DFT results

At the GW (G0W0 from PBE) level, GeTiO3 (#38) shows a calculated lowest direct bandgap of 4.017 eV.
According to DFT (LDA), Zn2SnGeO6 (#146) (+2% [0001] uniaxial strain) has a calculated lowest direct bandgap of 2.041 eV.
According to HSE03, HfSe2 (#205) has a calculated lowest direct bandgap of 0.617 eV. Experimentally, HfSe2 (1T, P-3m1) has a smallest direct gap of 2.02 eV (reflectivity).
At the GW (G0W0 from LDA) level, ideal β-cristobalite GeO2 (Fd-3m) (on the lattice of TiO2) shows a calculated lowest direct bandgap of 3.431 eV. Experiment gives unstrained GeO2 (rutile, P42/mnm) a band gap of 4.68 eV (10 K, optical absorption).
At the HSE06@PBE level, BaLaBiCl8 (#5) shows a calculated lowest direct bandgap of 4.480 eV.
At the HSE06@PBE level, CsRbO (F-43m) (-0.5% biaxial strain in the (001) plane) shows a calculated lowest direct bandgap of 3.700 eV.
According to GLLB-SC, GeSiN2O (Cm) has a calculated lowest direct bandgap of 5.588 eV.
At the DFT-PBE level, YSc2In2N5 (#71) shows a calculated lowest direct bandgap of 1.263 eV.
At the HSE06@PBE level, Bi2GaInO6 (#187) shows a calculated lowest direct bandgap of 3.130 eV.
At the rVV10 level, HfTiO4 (R-3m) (at 20 GPa) shows a calculated lowest direct bandgap of 2.010 eV.
At the hybrid DFT (HSE06) level, diamond-cubic Ge (Fd-3m) shows a calculated lowest direct bandgap of 0.294 eV.
According to hybrid DFT (HSE06), Cd2SeTe (#156) (biaxial ε∥ = +0.8%, (0001) plane) has a calculated lowest direct bandgap of 1.162 eV.
According to PBEsol+D3(BJ), 3C-SiC has a calculated lowest direct bandgap of 4.522 eV. In the lab, SiC (F-43m) shows a smallest direct gap of 5.8 eV (3C, X5v-X1c critical point transition, assigned with band calculation, reflectivity).
At the HSE06@PBE level, BaSrHfPbO6 (#216) shows a calculated lowest direct bandgap of 3.767 eV.
At the HSE06+SOC level, MgZnSe2 (#156) shows a calculated lowest direct bandgap of 2.485 eV.
According to r2SCAN+D3(BJ)-ATM, Ga4ScAlN6 (#8) (-3.6% [001] uniaxial strain) has a calculated lowest direct bandgap of 2.952 eV.
At the hybrid DFT (HSE06) level, stishovite (SiO2) (P42/mnm) (at 3 GPa) shows a calculated lowest direct bandgap of 7.368 eV. As measured, SiO2 (P42/mnm) at ambient pressure has an optical gap of 8.75 eV (single crystal, 290 K, optical absorption threshold).
According to DFT-PBE, Pb3HfTi2O9 (P4mm) has a calculated lowest direct bandgap of 2.856 eV.
At the PBE0@PBE level, BaSeO4 (#216) (using the BaSO4 cell parameters) shows a calculated lowest direct bandgap of 6.310 eV.
According to HSE06@PBE, GeSi3 (P3m1) (+3% biaxial strain in the (0001) plane) has a calculated lowest direct bandgap of 0.636 eV.
At the DFT-PBEsol level, Li2AgCl3 (#71) (biaxial ε∥ = +1.6%, (100) plane) shows a calculated lowest direct bandgap of 3.391 eV.
At the r2SCAN+D3(BJ) level, Mo2SSe2Te (#6) (-1% [010] uniaxial strain) shows a calculated lowest direct bandgap of 1.095 eV.
According to DFT-PBE, 2H-CuAlO2 has a calculated lowest direct bandgap of 2.493 eV.
At the HSE06@PBE level, InGa2N3 (P63mc) (+2% uniaxial strain along [11-20]) shows a calculated lowest direct bandgap of 1.579 eV.
According to DFT-PBE, Ti5SiN8 (#216) has a calculated lowest direct bandgap of 0.421 eV.
At the revPBE level, SrLaInO4 (#107) shows a calculated lowest direct bandgap of 3.679 eV.
According to DFT-PBEsol, HfSiO4 (#216) has a calculated lowest direct bandgap of 4.827 eV.
According to GW (G0W0 from PBE), Al3P2As (#44) (biaxial ε∥ = +1.6%, (001) plane) has a calculated lowest direct bandgap of 2.340 eV.
According to rSCAN, BiIn2GaO6 (#146) has a calculated lowest direct bandgap of 2.788 eV.
According to HSE06@PBE, MgCdGa4O8 (#216) (biaxial ε∥ = +1%, (001) plane) has a calculated lowest direct bandgap of 3.538 eV.
According to DFT-PBEsol, Ba2TiPbO6 (#38) (-1.5% [100] uniaxial strain) has a calculated lowest direct bandgap of 1.552 eV.
At the DFT-PBE level, orthorhombic ZnGeN2 (#33) (biaxial ε∥ = +1.5%, (001) plane) shows a calculated lowest direct bandgap of 1.710 eV. When unstrained ZnGeN2 (orthorhombic, Pna21) is measured, the band gap is 3.3 eV.